DFT results

| compound | symmetry | theory | result | experiment |
|---|---|---|---|---|
| orthorhombic BeSr₂As₂ | Pmmn, #59 | r2SCAN+rVV10 | calculated direct band gap 0.57 eV | - |
| TiVO4 | P21/m | HSE06 hybrid DFT | calculated direct band gap 2.70 eV | - |
| tetragonal Cs₂N₃Br | I4/mmm, #139 | HSE06 hybrid DFT | calculated direct band gap 5.35 eV | - |
| cubic SiO₂ | I-43m, #217 | HSE06 hybrid DFT | calculated direct band gap 7.66 eV | SiO2 (P42/mnm): optical gap 8.75 eV (single crystal, 290 K, optical absorption threshold) |
| cubic NiMg₃O₄ | Pm-3m, #221 | r2SCAN+U+rVV10 | calculated direct band gap 4.31 eV | - |
| cubic InI | Fm-3m, #225 | HSE06 hybrid DFT | calculated direct band gap 1.86 eV; calculated band gap with SOC 1.78 eV; ρ_calc 4.60 g/cc; energy relative to competing phases 15 meV atom⁻¹ | InI (Cmcm): density 5.3 g/cm³ |
| SnS | P213 | HSE06 hybrid DFT | calculated direct band gap 2.16 eV | SnS (alpha-SnS, orthorhombic Pnma): smallest direct gap 1.39 eV (single crystal, 27 K, spectroscopic ellipsometry) |
| orthorhombic MgBa₂Te₃ | Pnma, #62 | HSE06 hybrid DFT | calculated direct band gap 2.24 eV; calculated band gap with SOC 1.98 eV | - |
| rhombohedral Zn₅SeS₄ | R3m, #160 | HSE06+D3 | calculated direct band gap 2.81 eV; calculated band gap with SOC 2.68 eV; ρ_calc 4.48 g/cc; energy relative to competing phases 8 meV atom⁻¹ | - |
| cubic YSF | P2₁3, #198 | HSE06 hybrid DFT | calculated direct band gap 5.34 eV | - |
| monoclinic Tl₂Ge₂O₅ | C2, #5 | HSEsol | calculated direct band gap 3.77 eV; calculated band gap with SOC 3.41 eV; ρ_calc 6.29 g/cc; energy relative to competing phases 76 meV atom⁻¹ | - |
| rhombohedral TaAlCa₂O₆ | R-3, #148 | HSE06 hybrid DFT | calculated direct band gap 5.89 eV; calculated band gap with SOC 5.70 eV | - |